DFT results

[WC] Y3Zn9Al2 (space group C2/m, no. 12), neutral Y vacancy (17-fold site), 28-atom cell, from the pure elements (remark: doubtful: it includes the strain energy of another functional's geometry): defect formation energy = 4.10 eV
[DFT-LDA] NiCuAl (space group Cmcm, no. 63), (001) face, 5.7 Å film: work function = 4.92 eV
[r2SCAN+SOC] BaGe3 (space group I4/mmm, no. 139), Sr replacing Ba (12-fold site), 1 in 8: density of states within about 0.4 eV of the Fermi level = 0.383 states/eV per atom
[PBEsol+SOC] Ti4FeZn (space group P4/mmm, no. 123), (110) face, 4.2 Å film: surface energy = 2.06 J/m²
[r2SCAN meta-GGA] PdNi5Se8 (space group F-43m): energy of formation = -0.36 eV per atom
[r2SCAN meta-GGA] Ta2Ru5Co (space group P4/mmm, no. 123), Nb replacing Ta (next to 4 Co and 8 Ru), 25% Nb: lattice constant a = 3.842 Å, lattice constant c = 7.628 Å, mean distance from the doped site to its 12 nearest neighbours = 2.689 Å, change in volume per atom = -0.007 %
[DFT (PBEsol)] LaPd3In2 (space group P63/mmc, no. 194), neutral In vacancy, 36-atom cell: density of states within about 0.4 eV of the Fermi level = 0.553 states/eV per atom
[r2SCAN+D3(BJ)-ATM] Mg2ZnN2 (space group C2/m, no. 12): volume = 13.1 Å³ per atom
[PET-OMat-S (machine-learned potential)] Mg3Y3CuZn2 (space group P-62m), (10-10) surface, 12.8 Å film: surface energy = 1.08 J/m²
[PBEsol+DMFT] Ni4Zn (space group I4/m, no. 87), (110) face, 11.8 Å film: largest lasting moment of a d shell in the paramagnet = 0.555 μB, largest instantaneous moment of a d shell = 1.005 μB, mass enhancement of the quasiparticles = 2.344
[mBJ] In4Al4PNAs6 (space group I-42m): hole mass (harmonic mean over directions) = 0.268 m_e
[HISS+SOC] Ba3Lu2O6 (space group I4/mmm), (101) surface, 4.2 Å film: electron affinity = 1.17 eV
[DFT (PBEsol)] CaAg2Ge2 (space group I4/mmm), (100) surface, 4.3 Å film: surface energy = 0.98 J/m²
[DFT-LDA] TiAl3, (111)-oriented film, about 9 Å thick, with Rh for the outermost Al: density of states within about 0.2 eV of the Fermi level = 0.806 states/eV per atom
[HSE12s] TaW5 (space group C2/m, no. 12), (100) face, 14.3 Å film: work function = 4.06 eV
[MACE-MPA-0 (machine-learned potential)] GeCr2VSeS5 (space group P1, no. 1): shear modulus (Hill average) = 34.65 GPa, Young's modulus (Hill average) = 88.76 GPa, highest zone-centre vibration of the computed cell = 283.9 cm⁻¹, energy of mixing from GeCr2VSe6 and GeCr2VS6 in the R3 structure = 10.20 meV/atom, Poisson's ratio (Hill average) = 0.281, longitudinal speed of sound in a polycrystal = 5.191 km/s
[r2SCAN meta-GGA] Ca3V2O8 (space group R-3m, no. 166) (remark: doubtful): hole mass (harmonic mean over directions) = 1.992 m_e
[BEEF-vdW] LaNiGa3 (space group I4mm), Y substituting for La, 1 in 5: density of states within about 0.4 eV of the Fermi level = 0.506 states/eV per atom
[DFT (PBEsol)] Cs2TaI6 (space group Fm-3m, no. 225), (111) face, 6.6 Å film: calculated band gap = 0.00 eV
[DFT (PBEsol)] VMo2CrN4 (space group P-6m2, no. 187), W replacing Mo, 1 in 8: density of states within about 0.4 eV of the Fermi level = 0.475 states/eV per atom
[HSE12] Be6NiO8 (space group Fm-3m, no. 225): calculated band gap = 4.12 eV
[DFT-LDA] Sn2TeSe (space group P4/mmm): volume = 28.6 Å³ per atom
[HSE06 hybrid DFT] TiVMoCo (space group P4mm, no. 99), (110) face, 4.3 Å film (remark: doubtful: it includes the strain energy of another functional's geometry): surface energy = 2.44 J/m²
[DFT (PBEsol)] L12 Ni3Ge, Sb replacing Ni, 1 in 24 (remark: doubtful: the average over energy may be far from the value at the Fermi level itself, and can even change the other way): density of states within about 0.4 eV of the Fermi level = 0.629 states/eV per atom
[PET-OMat-S (machine-learned potential)] MoVS2Se2 (space group P-6m2, no. 187), neutral vanadium on the Mo site, 24-atom cell, from the pure elements (remark: doubtful: it includes the strain energy of another functional's geometry): defect formation energy = -0.06 eV
[r2SCANh] YTaN2O (space group Ima2, no. 46): calculated band gap = 1.95 eV [expt.: YTaN2O (alloy, Pnma): band gap = 2.1 eV (diffuse reflectance)]
[r2SCAN meta-GGA] Sr3V2AsO7 (space group Cm, no. 8), far pair: net spin moment of the cell = 2 μB, largest spin moment on one atom = 0.399 μB
[HSE06 hybrid DFT] Ir4Ni2Pd3 (space group Immm, no. 71): volume = 13.5 Å³ per atom
[MACE-MPA-0 (machine-learned potential)] Co2ZrSi2 (space group I4/mmm, no. 139), Mg replacing Co, 1 in 10: substitution energy = 2.10 eV
[DFT-LDA] MgNbCo2, (110)-oriented film, about 11 Å thick: work function = 4.48 eV
[r2SCAN meta-GGA] LaPt4CuGa2 (space group R-3m, no. 166), Si replacing Ga, 1 in 8: substitution energy = -0.13 eV
[DFT (PBEsol)] SrGa2Si2 (space group P-3m1, no. 164), (11-20) face, 6.3 Å film: surface energy = 0.78 J/m²